Simulation summary

monoclinic Fe4Al13 by r2SCAN+D3 => longitudinal sound speed cl 7.52 km s⁻¹, transverse speed of sound 4.54 km s⁻¹, ΘD 619 K
TaCl5 (C2/m) by PBE0 => computed VBM–CBM gap 4.92 eV
tetragonal Fe2B by r2SCAN meta-GGA => cell parameter a 5.093 Å, c-axis length 4.237 Å [observed: a = 5.109, c = 4.249 Å]
Ru2MnGe (Fm-3m) by B3LYP (remark: in its own antiferromagnetic order) => net magnetic moment μ 0.00 μ_B/atom
wurtzite-derived Zn2PN3 by PBE+D3 => cell parameter a 9.328 Å, b-axis length 5.452 Å, c-axis length 4.948 Å [observed: a = 9.378, b = 5.477, c = 4.924 Å (powder X-ray diffraction, on the paper's own axes)]
Fe2P-type Pt2Ge (P-62m) by HSEsol => mean atomic volume 14.9 A^3/atom
A15 Nb3Pb (Pm-3n) by HSE06+D3 => mean atomic volume 18.0 A^3/atom [observed: volume = 18.30 Å³/atom (diffraction)]
KNbO3 (Pm-3m) by revTPSS => ΔEf -2.52 eV per atom [observed: KNbO3 (orthorhombic perovskite, Amm2): formation enthalpy = -1336 kJ/mol, or -2.769 eV/atom (powder, 298 K, oxide melt solution calorimetry with thermochemical cycle)]
Na2Be4(B2O5)(BO3)2 (P1) by optB88-vdW => computed VBM–CBM gap 5.00 eV
PrAs (Fm-3m) by rev-vdW-DF2 => mean atomic volume 27.7 A^3/atom [observed: volume = 26.96 Å³/atom (diffraction)]
CaIrO3 (Cmcm) by GGA-PBE => spin magnetic moment of Ir 0.34 μ_B
CdCl2-type NiCl2 by vdW-DF2 => cell parameter a 3.597 Å, c-axis length 17.478 Å [observed: a = 3.483 Å (CdCl2 type)]
MnSO4 (Cmcm) by rev-vdW-DF2 => spin magnetic moment of Mn 4.11 μ_B [observed: ordered moment = 4.8 μB (orthorhombic, for Mn, 4.2 K)]
Cr2O3 (R-3c) by r2SCAN meta-GGA => polycrystalline shear modulus G 119 GPa, effective isotropic Young modulus Y 304 GPa, Poisson's ratio (polycrystalline average) 0.282, C11 365 GPa, C12 149 GPa, C13 178 GPa [observed: shear modulus = 130 GPa (α-alumina structure, polycrystal, 300 K), Young's modulus = 276 GPa (probably elevated), Poisson's ratio = 0.276 (α-Al2O3 type (trigonal), single crystal, 293 K, Hill average, ultrasonic pulse), C11 = 374 GPa (eskolaite, 298 K), C12 = 148 GPa (single crystal), C13 = 175 GPa (eskolaite, 298 K)]
NaV2O4 (C2/c) by PBE+D3 => ΔEf -2.24 eV per atom
HfGeO4 (I41/a) by BLYP => mean atomic volume 10.9 A^3/atom [observed: volume = 10.34 Å³/atom (diffraction)]
alpha-Bi2O3 (P21/c) by vdW-DF2 => cell parameter a 6.096 Å, b-axis length 8.464 Å, c-axis length 7.702 Å, interaxial angle β 112.76 deg [observed: a = 5.849, b = 8.164, c = 7.504 Å (alpha, monoclinic, 300 K, synchrotron powder XRD, on the paper's own axes)]
HgF (I4/mmm) by BLYP => mean atomic volume 22.2 A^3/atom [observed: volume = 18.25 Å³/atom (diffraction)]
NaGe3P3 (Pmc2_1) by r2SCAN meta-GGA => computed VBM–CBM gap 1.38 eV [observed: optical gap = 2.06 eV (at an unstated temperature, by diffuse reflectance)]
AlB2-type TaB2 (P6/mmm) by vdW-DF-cx => polycrystalline shear modulus G 202 GPa, effective isotropic Young modulus Y 499 GPa, Poisson's ratio (polycrystalline average) 0.234, C11 606 GPa, C12 144 GPa, C13 215 GPa [observed: shear modulus = 228 GPa (powder), Young's modulus = 550 GPa]
Ca12Al14O33 (I-4) by r2SCAN meta-GGA (remark: the highest of several in any direction) => longitudinal optical phonon frequency at the Γ point 935 cm^-1
Ca2MgSi2O7 (P-421m) by optB86b-vdW => mean atomic volume 12.8 A^3/atom [observed: volume = 12.93 Å³/atom (diffraction)]
ZrSiS (P4/nmm) by HSE06 hybrid DFT => cell parameter a 3.544 Å, c-axis length 8.037 Å [observed: a = 3.544, c = 8.055 Å (tetragonal layered, powder XRD)]
chalcopyrite AgGaTe2 by DFT-LDA (remark: without LO-TO splitting) => highest phonon wavenumber at q = 0 (without LO–TO splitting) 206 cm^-1